Simulation summary

evGW@r2SCAN predicts that coesite (SiO2) in C2/c (+1.6% biaxial strain in the (010) plane) has a calculated E_gap of 9.5 eV. Experimentally, unstrained SiO2 (amorphous, fused silica) has a band gap of 9.0 eV (298 K).
mBEEF gives cubic TiSrO3 a calculated E_gap of 2.3 eV. Experimentally, TiSrO3 (Pm-3m) has a band gap of 3.2 eV (powder, photoelectrochemical photocurrent spectrum).
HISS gives ordered GaP0.5As0.5 in Cm, #8 ((010)-plane biaxial strain: +3%, cell clamped out of plane) a calculated E_gap of 1.8 eV. In experiments on unstrained GaP0.5As0.5 (alloy, F-43m), the band gap is 2.0 eV (300 K).
HSE06 hybrid DFT predicts that Mo2SnC in R3m has a calculated E_gap of 0.0 eV.
vdW-DF-cx predicts that Sn4SiCGe4 in P1 has a calculated E_gap of 0.0 eV.
BEEF-vdW predicts that Cd3Se2Te in P2/m, #10 has a calculated E_gap of 0.0 eV.
HSE06 hybrid DFT predicts that Al8Cu3Ti in C222, #21 (6 GPa) has a calculated E_gap of 0.0 eV.
HSE06 hybrid DFT gives PdSe2 in Pa-3, #205 a calculated E_gap of 0.0 eV. In the lab, PdSe2 (Pbca) shows a band gap of 0.4 eV (thermal gap).
GLLB-SC predicts that Ca4SrBaP4 in C2/m, #12 has a calculated E_gap of 3.3 eV.
HSE12 gives Al4Mn3PdY2 in P-4m2, #115 a calculated E_gap of 0.0 eV.
HSE06 hybrid DFT gives TiZrK2O6 in Cm, #8 (-0.8% strain applied along the [100] axis) a calculated E_gap of 3.9 eV.
r2SCAN meta-GGA gives CdInPS in R3m a calculated E_gap of 1.1 eV.